Calculated properties

With BLYP, we obtain for gamma'-CMo a volume per atom of 11 Å³/atom.
Calculations on rhombohedral BiI3 (R-3, no. 148) with vdW-DF-cx yield a volume per atom of 42 Å³/atom. In experiments on it, the volume is 42.23 Å³/atom (diffraction).
With MACE-MPA-0 (a learned potential that was trained on PBE), at its own relaxed structure and not DFT's, we obtain for trigonal intermetallic Pd2In3 (P-3m1, no. 164) a volume per atom of 21 Å³/atom.
Calculations on orthorhombic CsGeSe4Sm (P212121, no. 19) with LAK yield a volume per atom of 33 Å³/atom. In experiments on it, the volume is 31.04 Å³/atom (298 K, diffraction).